First-principles data

Crystal; Space group; System; expt.; Method; Remark; Result
In2Al6AsSb7; P3m1; -; -; r2SCAN meta-GGA; -; "unit-cell parameter a 4.382 Å; c 28.86 Å"
Sc2IrPtIn4; Amm2; -; -; r2SCAN meta-GGA; -; "unit-cell parameter a 8.506 Å; cell parameter along the b axis 3.802 Å; c 10.20 Å"
PtAg3; Pm-3m; Au incorporated on the Pt sublattice, 1 in 8; -; r2SCAN meta-GGA; -; "unit-cell parameter a 4.057 Å; ⟨d⟩ from the doped site to its 12 NNs 2.887 Å; change in average atomic volume 0.435 %"
V2AlC MAX phase; P63/mmc; -; a = 2.914, c = 13.141 Å (polycrystal, powder X-ray diffraction); r2SCAN meta-GGA; -; "unit-cell parameter a 2.886 Å; c 13.12 Å"
LaScTiIr2; I-4m2; Hf incorporated on the Sc sublattice, 1 in 5; -; r2SCAN meta-GGA; -; "unit-cell parameter a 4.314 Å; c 11.31 Å; ⟨d⟩ from the doped site to its 4 NNs 2.598 Å; change in average atomic volume 0.357 %"
CoPd; P3m1; -; -; DFT (PBEsol); -; "unit-cell parameter a 2.639 Å; c 25.30 Å"
Mg3Rh2PdIn3; P-62m; Co incorporated on the Rh sublattice, 1 in 6; -; r2SCAN meta-GGA; -; "unit-cell parameter a 7.552 Å; c 3.224 Å; ⟨d⟩ from the doped site to its 11 NNs 2.881 Å; change in average atomic volume 0.034 %"
In3AlN4; Pc; -; -; r2SCAN meta-GGA; -; "unit-cell parameter a 5.549 Å; cell parameter along the b axis 6.885 Å; c 5.912 Å"
SnGe3; I-42d; Sb incorporated on the Sn sublattice, 1 in 8; -; r2SCAN meta-GGA; -; "unit-cell parameter a 5.939 Å; c 11.76 Å; ⟨d⟩ from the doped site to its 4 NNs 2.695 Å; change in average atomic volume 0.989 %"
K2VFCl4; P4/mmm; Co incorporated on the vanadium sublattice, 1 in 4; -; r2SCAN meta-GGA; -; "unit-cell parameter a 7.229 Å; c 3.922 Å; ⟨d⟩ from the doped site to its 2 NNs 2.117 Å; change in average atomic volume 0.122 %"
TlCoB2O6; R-3; -; -; r2SCAN meta-GGA; -; "unit-cell parameter a 4.692 Å; c 15.02 Å"
Ce2Ni5C3; P4/mbm; -; a = 8.307, c = 3.979 Å (tetragonal); DFT (PBEsol); -; "unit-cell parameter a 8.195 Å; c 3.843 Å"
ZrNbSnS6; P3m1; Se incorporated on the S sublattice (site 5 of 6), 1 in 24; -; r²SCAN+D3(BJ); -; "unit-cell parameter a 3.577 Å; c 17.64 Å; ⟨d⟩ from the doped site to its 3 NNs 2.650 Å; change in average atomic volume 0.669 %"
TiNb2TaC4; P4/mmm; W substituting for Ti, 25% W; -; r2SCAN meta-GGA; -; "unit-cell parameter a 4.443 Å; c 4.444 Å; ⟨d⟩ from the doped site to its 6 NNs 2.237 Å; change in average atomic volume 0.064 %"
FeIr5; P4/mmm; -; -; DFT (PBEsol); -; "unit-cell parameter a 2.696 Å; c 11.19 Å"
MnZnGa2; P4/mmm; Fe incorporated on the Mn sublattice, 1 in 8; -; DFT (PBEsol); -; "unit-cell parameter a 3.850 Å; c 3.729 Å; ⟨d⟩ from the doped site to its 12 NNs 2.681 Å; change in average atomic volume -0.432 %"
Sn2Ge5Si; Pm; As incorporated on the Sn sublattice (next to 2 Ge and 2 Si), 12.5% As; -; r2SCAN meta-GGA; -; "unit-cell parameter a 6.821 Å; cell parameter along the b axis 4.117 Å; c 7.143 Å; ⟨d⟩ from the doped site to its 4 NNs 2.532 Å; change in average atomic volume -0.912 %"
strontium carbonate; Imm2; B incorporated on the C sublattice, 1 in 8; -; HSE06 hybrid DFT; -; "unit-cell parameter a 3.865 Å; cell parameter along the b axis 6.908 Å; c 5.209 Å; ⟨d⟩ from the doped site to its 3 NNs 1.350 Å; change in average atomic volume 0.582 %"
Hf2Zr7; P-62m; Ti incorporated on the Hf sublattice, 1 in 6; -; r2SCAN meta-GGA; -; "unit-cell parameter a 8.710 Å; c 3.140 Å; ⟨d⟩ from the doped site to its 11 NNs 3.117 Å; change in average atomic volume -0.813 %"
La2Pd4Ga3Al; C222; -; -; r2SCAN meta-GGA; doubtful: a reported test of magnetic order or of stability may not show what is said of it; "unit-cell parameter a 6.033 Å; cell parameter along the b axis 6.462 Å"
Mn4Co2SnSi; P-4m2; -; -; DFT (PBEsol); doubtful; "unit-cell parameter a 4.008 Å; c 5.869 Å; mass density 8.530 g/cm³; average nearest-neighbor distance ⟨dNN⟩ 2.442 Å; mean separation ⟨d⟩ between manganese and its 8 closest neighbors 2.487 Å"
tin(IV) sulfide; R-3m; Sc incorporated on the Sn sublattice (site 2 of 2), 1 in 12; -; r²SCAN+D3(BJ); -; "unit-cell parameter a 3.676 Å; c 52.31 Å; ⟨d⟩ from the doped site to its 6 NNs 2.570 Å; change in average atomic volume -1.506 %"
SrCu2O2; I41/amd; -; a = 5.48, c = 9.82 Å; r2SCAN meta-GGA; -; "unit-cell parameter a 5.459 Å; c 9.795 Å"
Ag2CuPS4; I-4; Ge substituting for P, 1 in 4; -; r2SCAN meta-GGA; -; "unit-cell parameter a 5.634 Å; c 10.14 Å; ⟨d⟩ from the doped site to its 4 NNs 2.221 Å; change in average atomic volume 1.277 %"
titanium trisulfide; P21/m; Ni incorporated on the Ti sublattice, 1 in 8; -; r²SCAN+rVV10; -; "unit-cell parameter a 5.020 Å; cell parameter along the b axis 3.404 Å; c 8.817 Å; ⟨d⟩ from the doped site to its 8 NNs 2.584 Å; change in average atomic volume 0.563 %"
RuIr2Co2; R-3m; -; -; r2SCAN meta-GGA; -; "unit-cell parameter a 2.662 Å; c 31.89 Å; mass density 15.35 g/cm³; average nearest-neighbor distance ⟨dNN⟩ 2.596 Å; minimum nearest-neighbour distance 2.593 Å"
TiFe2Ir; F-43m; Au substituting for Ir, 1 in 8; -; r2SCAN meta-GGA; doubtful; "unit-cell parameter a 6.003 Å; ⟨d⟩ from the doped site to its 8 NNs 2.655 Å; change in average atomic volume 0.915 %"
MoGa5; C2/c; Sn incorporated on the Ga sublattice (10-fold site), 1 in 30; -; r2SCAN meta-GGA; -; "unit-cell parameter a 8.889 Å; cell parameter along the b axis 5.131 Å; c 8.986 Å; ⟨d⟩ from the doped site to its 10 NNs 2.889 Å; change in average atomic volume 1.999 %"
Ni8Cu3; C2/m; -; -; r2SCAN meta-GGA; -; "unit-cell parameter a 7.829 Å; cell parameter along the b axis 3.501 Å; c 8.933 Å"
Ti2WNb2C5; R3m; Sn incorporated on the Nb sublattice (site 2 of 2), 1 in 8; -; r2SCAN meta-GGA; -; "unit-cell parameter a 3.118 Å; c 38.21 Å; ⟨d⟩ from the doped site to its 6 NNs 2.261 Å; change in average atomic volume 0.908 %"
Hf3ZrSe5Te3; Cm; -; -; rVV10; -; "unit-cell parameter a 26.87 Å; cell parameter along the b axis 3.877 Å; c 6.703 Å; β (conventional cell) 103.7 deg"
Ca4Ag2InGa; R-3m; -; -; r2SCAN meta-GGA; -; "unit-cell parameter a 5.261 Å; c 25.73 Å; mass density 4.528 g/cm³; average nearest-neighbor distance ⟨dNN⟩ 3.170 Å; minimum nearest-neighbour distance 3.128 Å"